Crystal	Symmetry	Theory	Volume [Å³ per atom]	measured
Sc$_2$Co$_2$Ni$_{15}$	R$\bar{3}$m, rhombohedral	r2SCAN	11.8	-
C$_{16}$H$_{12}$ClNOS	P$\bar{1}$, triclinic	r²SCAN+rVV10	10.6	-
Sc$_2$Nb$_4$Zn$_3$C$_3$	C2/c, monoclinic	r2SCAN	15.1	-
Rb$_2$NaPuCl$_6$	P2$_1$/c, monoclinic	r²SCAN+rVV10	29.8	-
TaMn4Pt15	P4/mmm	r2SCAN	15.1	-
C$_6$H$_9$CdCl$_2$N$_3$S	P$\bar{1}$, triclinic	r²SCAN+rVV10	11.8	volume 12.17 Å³/atom (150 K, diffraction)
ScMg2Au8	C2/m	r2SCAN	17.6	-
Fr$_3$O$_4$At	Imm2, orthorhombic	r²SCAN+rVV10	26.6	-
FrEu$_2$Cr$_2$F$_{11}$	I4/mmm, tetragonal	r²SCAN+U	16.0	-
Ca$_2$Ga$_2$O$_2$Se$_3$	P$\bar{3}$m1, trigonal	r²SCAN+rVV10	20.7	-
Mn(PF$_6$)$_2$	P$\bar{1}$, triclinic	r²SCAN+U+rVV10	11.4	-
YAlF$_6$	Fm$\bar{3}$m, cubic	r2SCAN	15.7	-
La$_3$ZnAl$_3$Ge$_2$	P$\bar{6}$2m, hexagonal	r2SCAN	23.0	-
C24H32N2NiO10	P-1	r²SCAN+rVV10	8.7	-
CH$_7$N$_7$O$_4$	P$\bar{1}$, triclinic	r²SCAN+rVV10	8.9	volume 9.66 Å³/atom (293 K, diffraction)
TaNbZn2	P4/mmm	r2SCAN	15.8	-